Computed values

| crystal | space group | system | method | remark | result | measured |
|---|---|---|---|---|---|---|
| Y$_3$Pd$_4$ | No. 148 | +1.5% axial strain in the [0001] direction | r2SCAN | - | avg. transverse strain ε$_T$ -0.529 % | - |
| LaMn$_4$In$_8$ | No. 139 | - | r2SCAN | - | calculated E$_g$ 0.00 eV | - |
| TaNbMn4 | Amm2 | - | PBE | - | magnetic moment per atom 0.00 Bohr magnetons per atom | - |
| LaAg$_3$Si$_2$ | No. 191 | fixed LaRu$_3$Si$_2$ cell | PBEsol | doubtful | density of electronic states g(E) within roughly 0.2 eV on either side of the Fermi level 0.276 states/eV per atom | - |
| rock salt ZrN | No. 225 | (001) biaxial strain, ε = +2.4% | AM05 | - | min. optical phonon freq. at Γ (imag. as negative) 434.9 cm-1 | - |
| GeSiSb2O | Cc | - | PBEsol | - | min. optical phonon freq. at Γ (imag. as negative) 43.26 cm-1 | - |
| Ag$_4$Bi$_3$Sb | No. 187 | - | MACE-MPA-0 (machine-learned potential) | - | bulk modulus 52 GPa | - |
| WGeSi | No. 63 | (010) plane strained biaxially by +2%, remaining dimensions unchanged | PBE | - | strain energy 15.52 meV/atom; ⟨σ$_∥$⟩ (tension positive) 8.719 GPa | - |
| trigonal Ga4TeSeS2 | P3m1 | - | PET-OMat-S+D3(BJ) (machine-learned potential) | - | elastic stiffness c44 10.85 GPa; Poisson's ratio (Voigt–Reuss–Hill average) 0.240 | - |
| W | - | - | GFN1-xTB (tight binding) | - | polycrystalline shear modulus in the Voigt-Reuss-Hill approximation 140.7 GPa; aggregate Young's modulus Y (VRH) 362.1 GPa; elastic stiffness c11 424.7 GPa; elastic stiffness c12 212.7 GPa; elastic stiffness c44 170.1 GPa; Poisson's ratio (Voigt–Reuss–Hill average) 0.287 | shear modulus = 153 GPa (bcc), Young's modulus = 410 GPa (bcc, 293 K), C11 = 501 GPa (bcc), C12 = 205.8 GPa (single crystal, 293 K, ultrasonic), C44 = 153 GPa (single crystal), Poisson's ratio = 0.28 (polycrystal, 295 K) |
| VWSi4 | F222 | - | LDA | - | calculated E$_g$ 0.00 eV | - |
| Al$_3$PAs$_2$ | No. 44 | - | PET-OMat-S (machine-learned potential) | - | polycrystalline shear modulus in the Voigt-Reuss-Hill approximation 41.32 GPa; aggregate Young's modulus Y (VRH) 104.0 GPa; Poisson's ratio (Voigt–Reuss–Hill average) 0.258; empirical-model Hv 6.239 GPa; polycrystalline longitudinal sound velocity 6.290 km s⁻¹; speed of sound (shear waves, polycrystal) 3.590 km s⁻¹ | - |
| In$_3$Ga$_2$AlSb$_6$ | No. 8 | (001) biaxial strain, ε = -1.5% | MACE-MPA-0+D3(BJ) (machine-learned potential) | - | strain energy 4.515 meV/atom; ⟨σ$_∥$⟩ (tension positive) -1.547 GPa | - |
| Pb$_2$AlTaO$_6$ | No. 123 | - | PBE | - | average electronic part of the relative permittivity 6.590; directionally averaged long-wavelength refractive index 2.567 | - |
| Ta$_2$O$_5$ | No. 65 | - | r2SCAN | - | relative total energy (C2/c phase taken as zero) 13.72 meV/atom | - |
| TiW | No. 65 | (001) plane strained biaxially by -3%, remaining dimensions unchanged | LDA | - | density of electronic states g(E) within roughly 0.2 eV on either side of the Fermi level 1.331 states/eV per atom; mean carrier speed at the Fermi energy 4.308 10⁵ m/s | - |
| SiGe | No. 12 | - | PBEsol | - | volume 21.3 Å³/atom | - |
| AuCuSn$_2$ | No. 44 | - | LDA | - | ΔH$_f$ -0.14 eV per atom | - |
| Li$_2$VFeS$_4$ | No. 12 | - | PBEsol | - | lattice constant a 13.07 Å; unit cell dimension b 3.354 Å; c-axis length 5.803 Å; volumetric mass density 3.627 g/cm³; average nearest-neighbor distance ⟨d$_{NN}$⟩ 2.347 Å; lattice parameter β (conventional cell) 116.4 deg | - |
| Pb2Hg3Te5 | I-4m2 | - | PBEsol | - | lattice constant a 4.704 Å; c-axis length 35.25 Å; volumetric mass density 7.044 g/cm³; average nearest-neighbor distance ⟨d$_{NN}$⟩ 2.917 Å | - |
| LiAgCO$_3$ | No. 9 | - | PBEsol | - | ΔH$_f$ -1.34 eV per atom | - |
| WMo | Ama2 | +1.2% uniaxial strain along [010] | r2SCAN | - | strain energy 1.879 meV/atom; applied uniaxial stress (σ > 0 for tension) 3.208 GPa | - |
| CsLiCrO4 | F-43m | - | r²SCAN+rVV10 | - | volume 18.8 Å³/atom | - |
| RuCo$_5$ | No. 38 | (100) biaxial strain, ε = +3% | PBE | - | magnetic moment per atom 1.20 Bohr magnetons per atom | - |